DFT results

With DFT-PBEsol, we obtain for neutral V_Al (next to 4 P) in Ga3Al3P4As2 (space group Cm) (36-atom host supercell) (remark: doubtful) a net spin magnetisation per cell of 0.257 μ_B and a maximum spin magnetic moment on a single atom of 0.050 μ_B. With DFT-HSE06, we obtain for Ba2SrFe2SnO9 (space group P-3m1) (remark: doubtful: the cell and its end members may not have kept one structure) a formation energy referenced to the P-3m1 phases of Sr3Fe2SnO9 and Ba3Fe2SnO9 of 1.695 meV atom⁻¹. With DFT-r2SCAN, we obtain for S_O (site 1 of 2) in NaMn3O6 (space group C2/m) (site fraction 1/18) a net spin magnetisation per cell of 24 μ_B and a maximum spin magnetic moment on a single atom of 2.467 μ_B. With DFT-PBEsol, we obtain for a (10-10) thin film of Hf6ZnSn2 (ca. 13 Å thick, in the ordered crystal's own setting, outermost Sn sites occupied by Sb) a ⟨dNN⟩ of 2.801 Å, a distance between the outermost atomic planes of 11.25 Å and a nearest-neighbor distance between a substituted site and the rest of the film of 2.914 Å. With HISS, we obtain for the BaMnP2Se8 (10-10) surface (space group P-3) (slab thickness = 5.3 Å) a maximum spin magnetic moment on a single atom of 4.234 μ_B. Calculations on Br_Se in Cd6SeTe5 (space group P1) (site fraction 1/4) with DFT-r2SCAN yield a substitution energy of 0.8 eV. Calculations on neutral V_Pt (site 2 of 3) in Mg2Pt5Sb (space group Pbam) (32-atom host supercell) with DFT-r2SCAN yield an avg. 1NN radial relaxation around the defect (+ outward, − inward) of -0.048 Å and a maximum atomic displacement in the host lattice of 0.286 Å. With HSEsol, we obtain for TiTaSi (space group P31m) (remark: doubtful: the average over energy may be far from the value at the Fermi level itself, and can even change the other way) a near-Fermi-level density of states (DOS, window half-width ≈ 0.4 eV) of 0.546 states/eV per atom. Calculations on neutral V_Na in NaLi2LaBi2 (space group C2/m) (24-site supercell, all Δμ = 0 relative to the elemental phases) with PBEsol+D3 (remark: doubtful: it includes the strain energy of another functional's geometry) yield an E_form of 1.3 eV. Calculations on the Ti2Bi (100) surface (space group I4/mmm) (slab thickness = 4.1 Å) with DFT-HSE06 yield a theoretical bandgap energy of 0.0 eV. Calculations on F_O (next to 2 Ti) in Sr3ScTi2O9 (space group P-3m1) (site fraction 1/18) with DFT-PBEsol yield a substitution energy of -3.0 eV. Calculations on Ru_Rh (11-fold site) in ScRh6P4 (space group P-6) (site fraction 1/18) with DFT-r2SCAN yield a substitution energy of 0.2 eV. Calculations on neutral Al_i in Ca4Al3Si (space group Pmm2) (32-site supercell, all Δμ = 0 relative to the elemental phases) with DFT-r2SCAN yield an E_form of 0.6 eV. Calculations on HfPtSi (space group P21/m) with DFT-HSE06 (remark: doubtful: it includes the strain energy of another functional's geometry) yield a ΔEf of -1.2 eV/atom. With r²SCAN+SOC, we obtain for the (010) surface of InNbO4 (space group P2/c) (11.6 Å film) an IP of 7.3 eV. With DFT-r2SCAN, we obtain for the Ag2HgGeSe2Te2 (110) surface (space group Fmm2) (slab thickness = 9.2 Å) a ⟨dNN⟩ of 2.526 Å, a film thickness t from the outermost nuclear positions of 9.858 Å and a separation of the closest pair of atoms of 2.339 Å. With DFT-HSE06, we obtain for neutral V_Al (site 2 of 2) in LiAgAl2S4 (space group I-4) (32-atom host supercell) (remark: doubtful: a missing or small moment may come from starting with too little spin, or none) a theoretical largest gap near EF of 3.551 eV and a theoretical highest occupied to lowest unoccupied eigenvalue gap of 0.000 eV. Calculations on S substituting for As (site 1 of 4) in Ga2Al2B3As7 (space group I-4m2) (7.14% S) with AM05 (remark: doubtful: the moment doesn't fit the electron count, so bands are partly filled on this k-mesh) yield a net spin magnetisation per cell of 0.607 μ_B and a maximum spin magnetic moment on a single atom of 0.155 μ_B. Calculations on MoNi4 (space group C2/m) with DFT-r2SCAN yield an average volume per atom of 12 Å³/atom. In the lab, MoNi4 (I4/m) shows a volume of 11.66 Å³/atom (diffraction). With DFT-HSE06, we obtain for the V3PtN (100) surface (space group C2/m) (slab thickness = 13.2 Å) a theoretical bandgap energy of 0.0 eV. Calculations on the BaBi5 (100) surface (space group Immm) (slab thickness = 7.6 Å) with r²SCAN+SOC yield a near-Fermi-level density of states (DOS, window half-width ≈ 0.2 eV) of 0.567 states/eV per atom. With DFT-PBEsol, we obtain for the (100) surface of Na2CdSiSe4 (space group I-4) (10.0 Å film) an electron affinity of 3.5 eV. With BEEF-vdW, we obtain for Sn3Ge4 (space group P-1) a near-Fermi-level density of states (DOS, window half-width ≈ 0.4 eV) of 0.077 states/eV per atom. Calculations on the KHI2 (100) surface (space group I4/mcm) (slab thickness = 11.8 Å) with LAK (remark: doubtful: it includes the strain energy of another functional's geometry) yield a γ_surf of 0.1 J/m^2.